Compound	Symmetry	System	Method	Remark	Cell volume per atom [Å³ per atom]	experiment
lutetium scandium indium sulfide (LuScIn4S8)	#12	-	r2SCAN meta-GGA	-	23.9	-
magnesium lead tin sulfide (Mg2Pb2SnS5)	#160	-	r2SCANh	-	22.5	-
aluminum zirconium oxide (Al2ZrO5)	#63	+0.5% biaxial strain in the (001) plane	rigid-ion Morse (force field)	-	11.3	-
ordered MgCl0.5I1.5	#6	-	DFT-LDA	-	30.1	-
MgTiF6	C2/m	-	r2SCAN+D3(BJ)-ATM	-	13.3	-
Na2ScAsS4	P2/m	-	MACE-MPA-0 (machine-learned potential)	-	20.6	-
delafossite CuLaO2	#166	-2.4% biaxial strain in the (0001) plane	r2SCAN+D3(BJ)-ATM+SOC	-	17.4	unstrained CuLaO2 (R-3m): volume = 18.10 Å³/atom (diffraction)
Mg-Cd-In-Bi compound MgCdInBi	#47	-	r2SCAN+D3(BJ)-ATM	-	25.0	-
GeH4	#15	at 8 GPa	r2SCAN+rVV10	-	8.3	-
GeGa2O4	#40	-	r2SCAN+rVV10	-	14.4	-
CmNi2	#227	-	optPBE-vdW	not the ground state	15.7	-
Ti3TaNb2W3Al3	Imm2	-	SevenNet-0 (machine-learned potential)	-	16.5	-
palladium platinum arsenide (PdPtAs4)	#14	-	DFT (PBEsol)	-	17.9	-
Ti-Ru compound Ti2Ru	#139	-	r2SCAN meta-GGA	-	15.2	-
Nb-Co-Rh compound Nb2Co5Rh	#139	-	r2SCAN meta-GGA	-	12.2	-
RuO2	P42/mnm	-	SCAN+rVV10	-	10.3	volume = 10.45 Å³/atom (diffraction)